HfS3 (hafnium trisulfide) in P2_1/m, No. 11, Ru atom occupying a S lattice site (site 2 of 3), 16.7% Ru doping | r2SCAN+rVV10 (remark: doubtful) | unit-cell parameter b: 3.642 Å
Al4AsSb3 in P3m1, (11-20) surface, 6.4 Å film | HSEsol | computed minimum vertical band gap: 1.212 eV
Fe4CoPt3 in I4/mmm, No. 139 | PET-OMat-S (machine-learned potential) (remark: without LO-TO splitting) | highest optical phonon frequency at Γ: 247 cm-1
Ba3FeN3 in P6_3/m, No. 176 | PBEsol+DMFT | largest persistent d-electron local moment in the paramagnet: 1.954 μ_B | largest instantaneous d-shell magnetic moment: 2.380 μ_B
Zr4NbGa3 in I4/mcm | r2SCAN+SOC | electronic density of states near the Fermi level (within about 0.4 eV): 0.916 states/eV per atom
Ba3UAgS6 in R-3c | HSEsol (remark: doubtful: the step to a band edge, which was taken from another method's bands, may not hold here) | computed max. energy gap near EF: 2.973 eV | computed energy separation between the highest filled and lowest empty states: 2.973 eV
Ni6TiSi4 in P-6m2, No. 187 | LAK (remark: doubtful: it includes the strain energy of another functional's geometry) | formation enthalpy: -0.47 eV/atom
NaRhS2 in P-3m1, (11-20) surface, 5.4 Å film | hybrid DFT (HSE06) | computed electronic band gap: 0.26 eV
Ga8P5Sb3 in R3, neutral Sb-on-Ga antisite (next to 4 P), 32-atom cell | HSEsol | computed max. energy gap near EF: 0.394 eV | computed energy separation between the highest filled and lowest empty states: 0.394 eV
Co10MoWSi8 in I4/mmm, No. 139 | MACE-MPA-0 (machine-learned potential) | transverse sound velocity vt of the polycrystalline aggregate: 3.411 km s⁻¹ | Debye temperature from elastic constants: 513.5 K
HfTiS3Se in P-1, No. 2, vanadium atom occupying a Hf lattice site (site 1 of 2), 1 out of 4 | r2SCAN0 (remark: doubtful: the moment doesn't fit the electron count, so bands are partly filled on this k-mesh) | computed energy separation between the highest filled and lowest empty states: 0.000 eV | net spin magnetization integrated over the cell: 1.5 μ_B | maximum site-projected spin moment: 1.386 μ_B
(010) NiYb surface in Pnma, No. 62, d_slab = 11.7 Å | BEEF-vdW (remark: doubtful: it includes the strain energy of another functional's geometry) | surface energy σ: 1.05 J/m²
BiN9 in P-1, No. 2, C atom occupying a N lattice site (site 1 of 9), 1 out of 36 | r2SCAN+D3(BJ) | computed max. energy gap near EF: 1.300 eV | computed energy separation between the highest filled and lowest empty states: 0.994 eV
(11-20) RbSbTe2 surface in R3m, No. 160, d_slab = 8.9 Å | WC | E_vac − E_VBM: 4.01 eV
Hf4ZrSTe9 in Cm, No. 8, two-dimensional (2D) nanosheet, 2-layer stack | r2SCAN+D3(BJ) | work function: 4.90 eV
rock-salt tin(II) telluride in Fm-3m, No. 225 | DFT (LDA) | average volume per atom: 30.7 Å3/atom; vs measured: volume 31.11 Å³/atom (diffraction)